With DFT-HSE06, we obtain for Cs2KGaF6 (space group Fm-3m) (+2% uniaxial strain along [001]) a calculated minimum direct band gap of 8.418 eV, an energy difference ΔE with respect to the unstrained lattice of 0.978 meV per atom and an applied uniaxial stress (σ > 0 for tension) of 0.991 GPa. Calculations on Y2Mn3FeSi4 (space group P-4m2) with MGGAC yield a N(E) within ~0.2 eV of EF of 0.526 states/eV per atom, a spin polarization ratio near the Fermi energy of -8.65 % and a highest spin moment of any atom of 2.746 μB. With GLLB-SC, we obtain for β-lithium nitride (space group P6₃/mmc, no. 194) ([11-20], [1-100] shear strain component = +3%) a calculated minimum direct band gap of 4.364 eV. With PET-OMat-S (machine-learned potential), we obtain for RuPd₈ (space group I4/mmm, no. 139) (remark: without LO-TO splitting) a highest Γ-point phonon frequency of 191 cm^-1. Calculations on TaNb3Pt2Si4 (space group Cm) with r2SCAN+rVV10 yield a N(E) within ~0.2 eV of EF of 0.322 states/eV per atom. With DFT-PBEsol, we obtain for InAl3P4 (space group Amm2) a mean atomic volume of 21.6 Å³/atom. With HSE06+D3, we obtain for C₁₁H₈BrN₃O (space group P-1, no. 2) a calculated minimum direct band gap of 3.317 eV. Calculations on Sc₅Cu₄Al (space group P4/mmm, no. 123) (uniaxial [100] strain of +1.5%) with DFT-r2SCAN yield a c lattice constant of 16.53 Å, a ρ_calc of 4.792 g/cm³, an average nearest-neighbor distance ⟨dNN⟩ of 2.810 Å, a distance from copper to the closest atom in its first coordination shell of 2.780 Å, a largest Cu–ligand distance in the first coordination shell of 2.835 Å and an avg. transverse strain εT of -0.532 %. Calculations on FeAlPb (space group I4mm, no. 107) with DFT-r2SCAN (remark: doubtful: two programs disagree under PBEsol) yield a second-order elastic constant C12 of 69.20 GPa, a second-order elastic constant C13 of 37.25 GPa, a second-order elastic constant C33 of 65.79 GPa, a second-order elastic constant C44 of 6.63 GPa, a highest spin moment of any atom of 2.639 μB and a Poisson's ratio (Voigt–Reuss–Hill average) of 0.383. Calculations on Nb₈V (space group I4/mmm, no. 139) (uniaxial [001] strain of -1.6%) with DFT-r2SCAN yield a mean atomic volume of 17.4 Å³/atom. Calculations on CrGaF₆ (space group R-3, no. 148) with DFT-r2SCAN yield a highest spin moment of any atom of 2.848 μB. With DFT-HSE06, we obtain for AlW₄Mo₅ (space group P4/mmm, no. 123) (remark: doubtful: it includes the strain energy of another functional's geometry) a formation energy of 0.00 eV/atom. Calculations on CeMnNiGe₂ (space group I-4m2, no. 119) with r2SCAN+SOC yield a magnetic moment of 0.92 μB per atom. Calculations on Lu₂V₂O₇ (space group Fd-3m, no. 227) (keeping the Lu₂Zr₂O₇ lattice) with DFT-HSE06 yield a highest spin moment of any atom of 1.042 μB. Experimentally, unstrained Lu2V2O7 (Fd-3m) has an ordered moment of 0.97 μB (powder, for V, 5 K, SQUID saturation moment per V). Calculations on MnC₂N₂S₂ (space group C2/m, no. 12) (magnetic ordering: UUD) with B3PW91 yield a highest spin moment of any atom of 4.456 μB and an energy difference ΔE with respect to the FM-initialised solution of -33.39 meV per Mn atom. As measured, MnC2N2S2 (C2/m) has an ordered moment of 4.02 μB (for Mn, at 1.5 K, by neutron diffraction, on a powder). Calculations on Zr₂V₂Si₃ (space group C2/m, no. 12) with PET-OMAD-S (machine-learned potential) yield a mean atomic volume of 15.5 Å³/atom. Calculations on Cu2ZnBr2I2 (space group P1) with GFN1-xTB (tight binding) yield an orientationally averaged effective hole mass (harmonic average) of 1.301 m₀, a modulus of rigidity (Hill average) of 10.65 GPa, an isotropic Young's modulus in the Voigt–Reuss–Hill (VRH) scheme of 27.61 GPa, a Poisson's ratio (Voigt–Reuss–Hill average) of 0.296 and a longitudinal wave velocity of the polycrystalline aggregate of 2.774 km s⁻¹. Calculations on TiTaO₄ (space group I-4m2, no. 119) with DFT-PBEsol yield a mean atomic volume of 12.2 Å³/atom. Calculations on Na₂LiFeH₆ (space group P-3m1, no. 164) (spiral magnetic structure, 120° turn angle) with vdW-DF-cx yield a calculated energy band gap of 0.00 eV. Calculations on SrAg₃ (space group Pnma, no. 62) with SOGGA yield a calculated energy band gap of 0.00 eV. Calculations on CdS (cadmium sulphide) (space group P4₂/mnm, no. 136) with BEEF-vdW yield a formation energy of -0.66 eV/atom. As measured, CdS (α (hexagonal), P63mc) has a formation enthalpy of -162 kJ/mol (298 K). With DFT-r2SCAN, we obtain for BaSrAgBi (space group F-43m, no. 216) (-1% equibiaxial strain in (111)) a mean atomic volume of 34.5 Å³/atom. Calculations on CS₂ (carbon disulphide) (space group P4₂/mnm, no. 136) (under 1.5 GPa) with HSE06+D3(BJ) yield a calculated minimum direct band gap of 3.441 eV. With DFT-r2SCAN, we obtain for Co₃CuAl₂ (space group P3m1, no. 156) (under 3 GPa) (remark: doubtful) a mean atomic volume of 11.9 Å³/atom. Calculations on RhCo2CuAl4 (space group R-3m) with DFT-r2SCAN yield a formation energy of -0.59 eV/atom. With OFR2, we obtain for BaPdZn₃ (space group Pm-3m, no. 221) a N(E) within ~0.2 eV of EF of 0.503 states/eV per atom. Calculations on Pd₆Cu₂Zn (space group Fmmm, no. 69) with DFT-PBEsol yield a formation energy of -0.20 eV/atom. Calculations on Ag₇Cu (space group Fm-3m, no. 225) with EAM (force field) yield a wavenumber of the lowest-lying optical phonon at the Brillouin zone centre (negative if imaginary) of 57.85 cm^-1. With SCAN, we obtain for MgLaScO₄ (space group Aem2, no. 39) (remark: doubtful) an orientationally averaged effective hole mass (harmonic average) of 2.161 m₀. With WC, we obtain for TiFeNiGa (space group F-43m, no. 216) (remark: not the ground state) a N(E) within ~0.2 eV of EF of 0.605 states/eV per atom, an average Fermi velocity of 2.683 10⁵ m/s, a spin polarization ratio near the Fermi energy of 33.53 % and a highest spin moment of any atom of 0.779 μB. Calculations on Cr3Fe5 (space group Cmmm) (+2% biaxial strain in the (001) plane) with DFT-r2SCAN (remark: doubtful) yield a N(E) within ~0.2 eV of EF of 1.025 states/eV per atom, a spin polarization ratio near the Fermi energy of -38.02 % and a highest spin moment of any atom of 2.486 μB. With LDA+U, we obtain for W₂TiVO₈ (space group Cmmm, no. 65) (remark: not the ground state) a N(E) within ~0.4 eV of EF of 0.275 states/eV per atom, a spin polarization ratio near the Fermi energy of 1.40 % and a highest spin moment of any atom of 1.918 μB.